| crystal | symmetry | case | theory | computed band gap [eV] | measured |
|---|---|---|---|---|---|
| Mg3SeTe2(10-10) surface | P63mc, #186 | film thickness 7.8 Å | HSE06@PBE | 3.01 | - |
| silicon monoarsenide | - | ultrathin sheet | DFT-LDA | 1.71 | - |
| MnFeTe2(10-10) surface | P-3m1, #164 | film thickness 14.4 Å | DFT (PBE) | 0.00 | - |
| GaAlO3(0001) surface | R-3, #148 | film thickness 13.4 Å | DFT (PBE) | 3.58 | GaAlO3 (alloy, R-3c): band gap 6.45 eV (film, XPS energy-loss onset) |
| CaCdPb(10-10) surface | P-62m, #189 | film thickness 20.0 Å | DFT (PBE) | 0.00 | - |
| 4H-gold(0001) surface | P63/mmc, #194 | film thickness 4.8 Å | SCAN | 0.00 | bulk Au (phase not stated): band gap 0 eV (a metal, no gap) |
| ordered In0.5Al0.5N(11-20) surface | R3m, #160 | film thickness 9.9 Å | HSE06@PBE | 1.92 | In0.5Al0.5N (alloy, wurtzite, P63mc): optical gap 2.56 eV (film, sputtered on sapphire, degenerate n-type 10^20-10^21 cm-3, Burstein-Moss shifted) |
| Ga2SeS | Cm | sheet, 2 layers | PBE0@PBE | 3.22 | - |